Calculated properties

crystal; symmetry; case; method; remark; result; lab value
tetragonal CaCoP2Rh; I-4m2; +3% [110]/[001] shear strain; hybrid DFT (HSE06); doubtful: the cells may differ in a second way, such as a distortion that only some of them made, so their differences needn't come from the stated change; magnetic moment 0.32 μ_B/atom; -
trigonal LaMnO6Sb; P312; -; DFT-LDA; doubtful: it includes the strain energy of another functional's geometry; E_form -2.34 eV/atom; -
rhombohedral Ag2Cl6NaSc; R-3; ε_[1-100] = -1%, uniaxial; DFT (r2SCAN); without LO-TO splitting; highest-frequency Γ mode without LO–TO splitting 285 cm-1; -
tetragonal TiZn2Zr; P4/mmm; -; DFT (PBEsol); -; volume per atom 16.3 A^3/atom; -
cubic Al3GaN4; P-43m; (001) in-plane biaxial strain of +1.5%, no out-of-plane cell relaxation; vdW-DF2; -; "E_strain 5.842 meV per atom; ⟨σ∥⟩ (tension positive) 5.523 GPa"; -
SrRuO3; I4/mcm; -; WC; -; "average DOS within approximately ±0.2 eV of the Fermi level 0.527 states/eV per atom; degree of spin polarisation around EF -14.87 %; maximum local spin moment 1.032 μ_B"; SrRuO3 (Pnma): ordered moment = 1.4 μB (for Ru, neutron powder diffraction)
tetragonal CdGeSe4Zn; I-4; -; DFT (PBEsol); -; volume per atom 25.7 A^3/atom; -
hexagonal BrLi10N3; P-6m2; (0001) in-plane biaxial strain of +2%, no out-of-plane cell relaxation; DFT (r2SCAN); -; "E_strain 3.134 meV per atom; ⟨σ∥⟩ (tension positive) 2.399 GPa"; -